1. cubic Laves phase Fe₂Zr: HSE06 elastic constant C33 216 GPa, elastic constant C44 69.4 GPa, elastic constant C66 69.4 GPa
2. GdPt₂ (Fd-3m): optB86b-vdW formation energy -1.1 eV per atom [observed: formation enthalpy -299.9 kJ/mol (powder, direct synthesis calorimetry)]
3. gray As (R-3m): vdW-DF-cx lattice constant a 3.787 Å, lattice constant c 10.237 Å [observed: a = 3.76, c = 10.555 Å (arsenic structure, 299 K, X-ray diffraction)]
4. monoclinic double perovskite InNbO₆Sr₂: PBE0 lattice constant a 5.716 Å, lattice constant b 5.758 Å, lattice constant c 9.918 Å, cell angle β 125.27 degrees [observed: a = 5.735, b = 5.742 Å (neutron powder diffraction, on the paper's own axes)]
5. zinc-blende CuF: r2SCANh lattice constant a 4.786 Å
6. α-SSn (Pnma), based on the r²SCAN-rVV10 crystal structure: r2SCAN (remark: of the electrons alone, at long wavelengths) refractive index 3.53, birefringence 0.279 [observed: SSn (Pnma): refractive index 3.6 (single crystal, doped, infrared reflectivity)]
7. cubic Nb₃Sn: rVV10 net magnetic moment 0.0 μB per atom
8. C14 Laves phase HfMn₂: MS2 lattice constant a 4.916 Å, lattice constant c 8.192 Å [observed: a = 4.995, c = 8.213 Å (MgZn2 type, X-ray powder diffraction)]